First-principles data

crystal; space group; system; method; remark; result; measured
In2GaAlO6; P-6m2; -; DFT (LDA); doubtful: it includes the strain energy of another functional's geometry; formation energy per atom -2.32 eV atom⁻¹; -
Al2PAs; R3m; -; DFT-PBE; -; volume 22.1 Å^3/atom; -
ZrHfO4; P-4m2; -; DFT-PBE; doubtful; directionally averaged hole effective mass (harmonic mean) 1.542 m₀; -
SnGe3; P-4m2, tetragonal; +2% biaxial strain in the (100) plane, other dimensions held; optB88-vdW; -; "electronic density of states near the Fermi level (within about 0.2 eV) 0.101 states/eV per atom; energy difference ΔE with respect to the unstrained lattice 7.973 meV atom⁻¹; direction-averaged in-plane stress σ_ip (positive for tension) 2.214 GPa"; -
ZrTi5N6; C2/m, monoclinic; -3% biaxial strain in the (001) plane; DFT-r2SCAN; -; electronic density of states near the Fermi level (within about 0.4 eV) 0.381 states/eV per atom; -
Tl2ClBr; P4mm, tetragonal; on the lattice of Cs2ClBr; DFT-PBE; -; electron effective mass 0.71 m₀; -
Co3NiGeSi3; R3, rhombohedral; -; DFT-PBE; -; formation energy per atom -0.45 eV atom⁻¹; -
GeO2; C2221; -; DFT-PBE; -; "density 3.405 g/cm³; average nearest-neighbor distance 1.755 Å; lattice parameter a 5.105 Å; length of lattice vector b 9.148 Å; lattice parameter c 8.741 Å; avg. NN distance at the Ge site (4 neighbors) 1.762 Å"; GeO2 (phase not stated): density 4.228 g/cm³ (298 K)
BaPb2P2; P-3m1; -; PET-OMat-S (machine-learned potential); -; incompressibility 30 GPa; -
ZrVSe2Te2; -; sheet, +1.6% biaxial strain in its plane; DFT-HSE06; -; total magnetic moment per atom 0.28 μB per atom; -
Cs4SnS4; P-43m; +1.5% uniaxial strain along [110], other dimensions held; HSE06@PBE; -; calculated E_g 3.16 eV; -
rhombohedral potassium niobium oxide; -; -2% uniaxial strain along [0001]; DFT-PBE; without LO-TO splitting; highest phonon wavenumber at q = 0 (without LO–TO splitting) 567 1/cm; unstrained KNbO3 (R3m): highest zone-centre phonon 600 cm⁻¹ (A1(TO) frequency)
GeSc2Te4; -; sheet; DFT-PBEsol; -; workfunction 4.91 eV; -
CaMgZn4As4; P2/m; -; PET-MAD-S 1.6+D3(BJ) (machine-learned potential); -; volume 19.5 Å^3/atom; -
KLaHf2O6; Fm-3m, cubic; at 3 GPa; DFT-r2SCAN; -; volume 13.7 Å^3/atom; -
calcium fluoride; Fm-3m, cubic; +1% biaxial strain in the (001) plane; WC; without LO-TO splitting; highest phonon wavenumber at q = 0 (without LO–TO splitting) 329 1/cm; unstrained CaF2 (fluorite, Fm-3m): highest zone-centre phonon 320 cm⁻¹ (Raman spectroscopy)
Pb2SnTiO6; Pmm2, orthorhombic; -; DFT-PBEsol; -; formation energy per atom -1.94 eV atom⁻¹; -
MgSiAs2O8; Amm2; -; DFT-PBEsol; -; volume 11.3 Å^3/atom; -
K2TaNbO6; Fm-3m, cubic; at 2.5 GPa; DFT (LDA); -; "lattice parameter a 7.889 Å; density 6.062 g/cm³; average nearest-neighbor distance 2.134 Å"; -
K2PbCuCl6; Fm-3m, cubic; at 1 GPa; DFT-r2SCAN; -; volume 26.7 Å^3/atom; -
Li6O2ClBr; P4/mmm, tetragonal; +2% biaxial strain in the (001) plane, other dimensions held; DFT (LDA); -; electron effective mass 0.41 m₀; -
MgZn7O8; Pm, monoclinic; -1.6% uniaxial strain along [010]; rigid-ion Morse (force field); -; volume 11.6 Å^3/atom; -
zinc-blende InP; F-43m; -; PBEsol+D3(BJ); doubtful; "mean clamped-ion dielectric constant 11.43; orientationally averaged refractive index in the long-wavelength limit 3.380"; electronic permittivity 9.6 (300 K), refractive index 3.37
La2BiAlO6; P4/mmm, tetragonal; -; DFT-r2SCAN; -; formation energy per atom -2.60 eV atom⁻¹; -